At the hybrid DFT (HSE06) level, YIn3 [P63/mmc] (remark: doubtful) shows a density of states within about 0.2 eV of the Fermi level of 0.323 states/eV per atom.
At the DFT-PBEsol level, Cs2 Na2 S1 Te1 [No. 99] shows a calculated smallest direct gap of 2.155 eV.
At the hybrid DFT (HSE06) level, Mg1 O6 V2 [No. 12] (+1.6% biaxial strain in the (001) plane, other dimensions held) (remark: doubtful: this method may have relaxed the cell to another structure than the given one) shows a calculated band gap of 4.12 eV.
According to PET-OMAD-S (machine-learned potential), As1 Ca4 Cl1 Te2 [No. 139] has a bulk modulus of 37 GPa.
At the hybrid DFT (HSE06) level, Pt1 Rh1 [No. 221] shows a calculated band gap of 0.00 eV.
At the DD-r2SCANH level, Zr3S2Se4 [P-3m1] shows a calculated band gap of 1.08 eV.
According to DFT (r2SCAN), Ba1 Ga2 O4 [No. 182] has a formation energy of -2.43 eV/atom.
At the hybrid DFT (HSE06) level, C7 Si1 [No. 160] shows a calculated smallest direct gap of 4.309 eV.
At the GW (G0W0@HSE06) level, ordered Mg0.25Zn0.75O [No. 121] shows a calculated smallest direct gap of 3.813 eV. Experiment gives Mg0.25Zn0.75O (alloy, P63mc) a band gap of 3.83 eV (film, optical absorption).
According to DFT (r2SCAN), Cd1 La1 [No. 63] has a density of states within about 0.2 eV of the Fermi level of 1.041 states/eV per atom, a mean Fermi velocity of 3.337 10⁵ m/s, a Drude plasma energy (mean over directions) of 3.708 eV and a resistivity times mean free path, ρλ (mean over directions) of 14.92 10⁻¹⁶ Ω m².
At the hybrid DFT (HSE06) level, In5GaN4As2 [P1] shows a volume of 18.1 Å³/atom.
At the GW (G0W0@HSE06) level, CsRbLi4BiSb [Pmm2] (at 4 GPa) shows a calculated band gap of 1.94 eV.
At the PET-OMat-S (machine-learned potential) level, C1 Ge3 [No. 44] (remark: without LO-TO splitting) shows a highest zone-center phonon frequency of 715 cm-1.
According to DFT (r2SCAN), SrMg2Sb2O8 [R-3] (remark: without LO-TO splitting) has a highest zone-center phonon frequency of 793 cm-1.
At the DFT-PBEsol level, C3 Si2 Zr1 [No. 44] (-2.4% biaxial strain in the (100) plane) (remark: without LO-TO splitting) shows a highest zone-center phonon frequency of 829 cm-1.
According to hybrid DFT (HSE06), Cu1 Se2 Y1 [No. 12] has a calculated band gap of 1.99 eV.
At the DFT-PBEsol level, CuGaO2 [I-42d] shows a density of states within about 0.2 eV of the Fermi level of 0.531 states/eV per atom and an energy relative to the R-3m structure of 166.3 meV/atom.
According to hybrid DFT (HSE06), Cl4 Cu1 Ga1 [No. 82] (+1% biaxial strain in the (001) plane) has a calculated smallest direct gap of 3.917 eV.
At the PET-OMat-S (machine-learned potential) level, Ba2 Hf1 S2 Se2 [No. 139] shows a lowest optical phonon at the zone centre (negative if imaginary) of 54.34 cm⁻¹, a mean lattice thermal conductivity at 300 K of 1.485 W/(m K), a lattice thermal conductivity across the c axis at 300 K of 1.723 W/(m K), a lattice thermal conductivity along the c axis at 300 K of 1.007 W/(m K) and a mean lattice thermal conductivity at 300 K with a single isotope of each element of 1.490 W/(m K).
According to Hartree-Fock, Al1 O6 Pb2 Ta1 [No. 225] (remark: doubtful: the step to a band edge, which was taken from another method's bands, may not hold here) has a calculated band gap of 11.56 eV.
At the HSE06+D3 level, As1 Ca1 Cl1 Mg1 [No. 166] (at 3 GPa) (remark: without LO-TO splitting) shows a highest zone-center phonon frequency of 316 cm-1.
According to MACE-MPA-0 (machine-learned potential), B1 Ti1 Zn1 [No. 164] has an elastic constant C44 of 34.20 GPa, a Poisson's ratio (Hill average) of 0.295, a longitudinal speed of sound in a polycrystal of 6.027 km/s, a transverse speed of sound in a polycrystal of 3.251 km/s and an elastic Debye temperature of 464.1 K.
According to r2SCAN+SOC, Ag1 In1 Rh2 [No. 123] has a volume of 16.0 Å³/atom.
At the r2SCAN+SOC level, Au1 C1 Mo2 [No. 166] shows a density of states within about 0.2 eV of the Fermi level of 0.601 states/eV per atom and a mean Fermi velocity of 4.148 10⁵ m/s.